{"compound": "CsCdBr3", "space_group": "P63/mmc", "method": "PET-MAD-S 1.6+D3(BJ) (machine-learned potential)", "ΔHf [eV atom⁻¹]": -1.68, "experimental value": "formation enthalpy -743 kJ/mol (powder, 298.1 K, solution calorimetry)"}
{"compound": "Hf3ZrSi4S4", "space_group": "No. 107", "method": "r2SCAN meta-GGA", "remark": "doubtful: it includes the strain energy of another functional's geometry", "ΔHf [eV atom⁻¹]": -1.28}